DFT results

1. In2BiSbTe6 (Pm): HSE06+D3(BJ) calculated band-gap energy 0.40 eV
2. ordered Mg0.25Zn0.75S0.5Se0.5 (R3m), +0.5% [0001] uniaxial strain: HSE06 calculated band-gap energy 2.62 eV
3. ordered CdW0.5Mo0.5N2 (P-6m2), cell parameters taken from Zn2WMoN4: HSE06 calculated band-gap energy 0.53 eV
4. hexagonal LiO (P63/mmc), -0.5% uniaxial strain along [11-20]: mBJ calculated band-gap energy 4.80 eV; vs experimental value: unstrained LiO (P63/mmc): optical gap 3.0 eV (powder, 295 K, UV/Vis diffuse reflectance)
5. Ag5Fe4 (I4/mmm): LDA calculated band-gap energy 0.00 eV
6. ScMgNO (P4/mmm), -1.2% [001] uniaxial strain: SCAN calculated band-gap energy 1.26 eV
7. Zn2Ni3Fe3C2 (Fmmm): r²SCAN calculated band-gap energy 0.00 eV
8. delafossite LaCuO2 (R-3m), +2.4% biaxial strain in the (0001) plane: DD-r2SCANH calculated band-gap energy 4.45 eV
9. MgCd7SSe7 (P3m1): HSEsol+SOC calculated band-gap energy 1.41 eV
10. AlBNAs (R3m): HSE06 calculated band-gap energy 1.02 eV
11. NaRbTeBr4Cl2 (C2): HSE06 calculated band-gap energy 3.47 eV
12. ZnAg2GeS2Te2 (Fmm2): HSE06 calculated band-gap energy 0.20 eV